Simulation summary

Compound & Symmetry & Case & expt. & Method & Remark & Result \\
\hline
Hg$_{2}$MnZnS$_{2}$Se$_{2}$ & P1, No. 1 & - & - & r²SCAN & - & orientationally averaged effective hole mass (harmonic average) 0.343 mₑ; largest local spin magnetic moment μ$_{spin}$ 4.356 Bohr magnetons \\
ZrGeO$_{4}$ & Cmmm, No. 65 & +3% biaxial strain in the (001) plane & - & LDA & - & calculated E$_{gap}$ 1.01 eV \\
LiThNSe & R$\bar{3}$m, No. 166 & - & - & HSE06 & - & lowest zone-center optical phonon frequency (negative if imaginary) 84.36 cm-1 \\
InAlS$_{3}$ & R3m, No. 160 & +0.75% biaxial strain in the (0001) plane & - & rev-vdW-DF2 & - & calculated E$_{gap}$ 1.62 eV \\
Be4SO3 & Amm2 & -1% biaxial strain in the (001) plane & - & HISS & - & calculated smallest direct gap 4.861 eV \\
TiNi$_{2}$Si$_{2}$ & I4/mmm, No. 139 & at 10 GPa & - & SevenNet-0 (machine-learned potential) & - & lowest zone-center optical phonon frequency (negative if imaginary) 124.8 cm-1 \\
CsBaBr$_{3}$ & Pnma, No. 62 & - & - & PBEsol & - & lowest zone-center optical phonon frequency (negative if imaginary) 17.28 cm-1; direction-averaged optical dielectric constant 3.091; long-wavelength refractive index n$_{∞}$ averaged over polarisation directions 1.758 \\
ZrIrCoAl & F$\bar{4}$3m, No. 216 & -1.2% biaxial strain in the (001) plane & - & PBEsol+SOC & - & net magnetization 0.24 μB per atom \\
SrCuO2 & Cmcm & -3% biaxial strain in the (010) plane, other dimensions held & unstrained SrCuO2 (Cmcm): band gap 1.42 eV (single crystal, 300 K, polarized absorption) & r²SCAN & doubtful: a missing or small moment may come from starting with too little spin, or none & calculated E$_{gap}$ 0.00 eV \\
SnSe & P3m1, No. 156 & -2.4% biaxial strain in the (0001) plane & - & rVV10 & doubtful: it relaxed to a cell whose proportions differ from the given one's by over 8% & lowest zone-center optical phonon frequency (negative if imaginary) 132.5 cm-1 \\
C15b Laves phase MgCu$_{4}$Sn & - & -2% biaxial strain in the (001) plane & - & PBEsol & - & lowest zone-center optical phonon frequency (negative if imaginary) 73.64 cm-1 \\
CrAlS3 & Cmc21 & - & - & HSE06 & - & calculated E$_{gap}$ 2.10 eV \\
Mg$_{2}$YAg$_{3}$ & P4/mmm, No. 123 & - & - & HSE06 & - & average volume per atom 20.5 Å^3/atom \\
Ta$_{3}$Mn$_{2}$Fe & P4/mmm, No. 123 & - & - & PBEsol & - & compression modulus 254 GPa \\
InZn & C2/m & - & - & WC & - & DOS near E$_{F}$ (about ±0.2 eV) 0.331 states/eV per atom; Fermi velocity averaged over the Fermi surface 13.70 10⁵ m/s; ħω_p (directional average) 9.942 eV; ρ × λ (directional average) 7.690 10⁻¹⁶ Ω m² \\
TiTaW$_{4}$ & Cmmm, No. 65 & - & - & r²SCAN & - & electron-phonon resistivity at 300 K 9.7 micro-ohm cm \\
BaLi$_{2}$Te$_{2}$ & I4/mmm, No. 139 & - & - & PET-OMat-S+D3(BJ) (machine-learned potential) & without LO-TO splitting & ω$_{max}$(Γ) 360 cm-1 \\
InAl$_{2}$NP$_{2}$ & P3m1, No. 156 & - & - & PET-OMat-S (machine-learned potential) & - & lowest zone-center optical phonon frequency (negative if imaginary) 72.10 cm-1 \\
LaCuNiGe$_{2}$ & I$\bar{4}$m2, No. 119 & - & - & PET-OMat-S (machine-learned potential) & - & VRH shear modulus G 48.36 GPa; isotropic Young's modulus in the Voigt–Reuss–Hill (VRH) scheme 124.7 GPa; single-crystal elastic constant C11 167.3 GPa; single-crystal elastic constant C12 52.06 GPa; single-crystal elastic constant C13 75.32 GPa; single-crystal elastic constant C33 146.2 GPa \\
Hf2TaNbC4 & P2/m & on the lattice of Ti2TaNbC4 & - & OFR2 & - & DOS near E$_{F}$ (about ±0.2 eV) 0.273 states/eV per atom \\
ordered TaGe$_{0.25}$Si$_{1.75}$ & Pmm2, No. 25 & on the lattice of W4GeSi7 & - & HSE06 & - & DOS near E$_{F}$ (about ±0.4 eV) 0.218 states/eV per atom \\
Li3CeBi2 & P-3m1 & -0.75% (10-10) biaxial strain & - & HISS & - & calculated E$_{gap}$ 0.34 eV \\
SrCaCu2Si2 & P4mm & on the lattice of SrCaIr2Si2 & - & HSE12s+SOC & - & calculated E$_{gap}$ 0.00 eV \\
AsBr6Li2Rb & R-3, #148 & - & - & PBEsol & - & ε(0) 10.0 \\